DFT results

compound; symmetry; system; method; V/N [Å³ per atom]; experimental value
zinc-blende AlAs; F-43m; -; PBE; 23.6; volume = 22.67 Å³/atom (diffraction)
ordered WGe0.5Si1.5; P4mm; -; PBEsol; 13.7; -
D022 Al3Ti; -; (001) plane strained biaxially by +1.5%; r2SCAN; 16.0; -
rhombohedral Al4C3; R-3m; -; PET-OMAD-S (machine-learned potential); 11.5; volume = 11.42 Å³/atom (diffraction)
4H-Ag; P63/mmc; at 2.5 GPa; SCC-DFTB (tight binding); 18.8; Ag (P63/mmc) at ambient pressure: volume = 18.04 Å³/atom (diffraction)
Heusler LuNi2Sn; Fm-3m; -; LDA; 15.1; volume = 15.97 Å³/atom (diffraction)
fcc Hf; -; -; r2SCAN; 22.6; Hf (P63/mmc): volume = 22.35 Å³/atom (diffraction)
IrPtRuNb; P4mm; -; LDA; 14.8; -